First-principles data

## AgCuZnSnSe4 [C2], C2 ordering
LDA results
calculated band gap: 0.00 eV
experiment: AgCuZnSnSe4 (alloy, I-4): band gap 1.12 eV (film)

## Mn2Co2PdPt5Ni6 [Fmm2]
PBEsol results
net magnetic moment μ: 1.06 μB per atom

## Au3NbTe4 [Imm2]
vdW-DF2 results
calculated band gap: 0.00 eV

## TaMo2S4 [C2/m]
WC results
calculated band gap: 0.00 eV

## InAl3PSb3 [Pmm2]
HSE06 results
calculated band gap: 1.10 eV

## Ag3SCl2 [Immm]
PBEsol results
V/N: 19.2 Å^3/atom

## ordered SnSe0.5Te0.5 [Pmn21], uniaxial strain ε = +1.6% along [100]
TASK results
calculated band gap: 0.98 eV

## Ba3C [Cmme]
HSEsol+SOC results
V/N: 40.2 Å^3/atom

## Ni2AgCu5 [C2/m], -1% biaxial strain in the (010) plane
HSE06 results
calculated band gap: 0.00 eV

## CoAu6In2 [C2/m]
r²SCAN results
density of states N(E) averaged over approximately EF ± 0.2 eV: 0.294 states/eV per atom
spin polarization near EF: -6.72 %
largest local magnetic moment (spin contribution): 1.937 μB

## MnFe3Co [I4mm]
SevenNet-l3i5 (machine-learned potential) results
remark: doubtful: it relaxed to a cell whose proportions differ from the given one's by over 8%
V/N: 11.6 Å^3/atom

## Fe2PbSi [P4/mmm]
PBEsol results
density of states N(E) averaged over approximately EF ± 0.2 eV: 0.786 states/eV per atom
avg. Fermi velocity vF: 3.133 10⁵ m/s
spin polarization near EF: -43.72 %
largest local magnetic moment (spin contribution): 1.740 μB

## Sc5Sb4Se [I4/m]
AM05 results
formation energy per atom: -1.09 eV per atom

## AlO [Imm2], lattice parameters set to GaO values
PBEsol results
remark: doubtful
average electron effective mass: 0.35 m_0

## Sn2ZnCdTe4 [P3m1], -1% (0001) biaxial strain
HSE06 results
calculated min. direct gap: 0.553 eV

## C13H6S12 [P-1]
TM results
calculated min. direct gap: 1.185 eV

## ScGe2 [C2/m]
PBEsol results
density of states N(E) averaged over approximately EF ± 0.2 eV: 0.335 states/eV per atom

## Ga2AlAsSe3 [Cm]
HSE06 results
V/N: 24.7 Å^3/atom

## BiAs2GaSe2Te4 [Pm]
B3LYP results
remark: doubtful
calculated min. direct gap: 0.694 eV

## InF, atomically thin sheet
HSEsol results
ionization potential: 5.19 eV

## LiBiO2 [P63/mmc]
HSE06 results
calculated band gap: 1.44 eV

## PdCrO4 [Cmmm], parallel spin alignment
AM05 results
density of states N(E) averaged over approximately EF ± 0.4 eV: 0.456 states/eV per atom
spin polarization near EF: 30.60 %
largest local magnetic moment (spin contribution): 1.178 μB

## Mg6NAsBi2 [Fm-3m]
MACE-MPA-0 (machine-learned potential) results
Hill shear modulus: 20.80 GPa
E_VRH: 55.25 GPa
elastic stiffness c11: 86.43 GPa
elastic stiffness c12: 37.10 GPa
elastic stiffness c44: 18.56 GPa
νH: 0.328

## ScPd8 [I4/mmm]
PBEsol results
formation energy per atom: -0.41 eV per atom

## Cd2Pb2S2SeTe [Amm2]
HSE06 results
calculated band gap: 1.13 eV

## CsCl-type TiRu
PBEsol+DMFT results
largest persistent d-electron local moment in the paramagnet: 0.043 μB
max. instantaneous d moment: 1.555 μB
quasiparticle mass renormalisation: 1.115

## C11H12FIN4O3 [P1], at a pressure of 0.5 GPa
r2SCAN+rVV10 results
average electron effective mass: 1.74 m_0

## SrAg3 [Pmmn]
optB88-vdW results
calculated band gap: 0.00 eV

## Ni5AlSe2 [I4/mmm]
LDA results
V/N: 13.6 Å^3/atom

## ScInGaAlAs4 [Pm], at a pressure of 0.5 GPa
r²SCAN results
hole eff. mass (directional harmonic avg.): 0.187 m_0

## MnFe6Ge [P-6m2]
SevenNet-0 (machine-learned potential) results
K0: 108 GPa

## BaSrRu2O6 [P63/mmc], at 6 GPa
rMS-RPBEl results
density of states N(E) averaged over approximately EF ± 0.4 eV: 0.552 states/eV per atom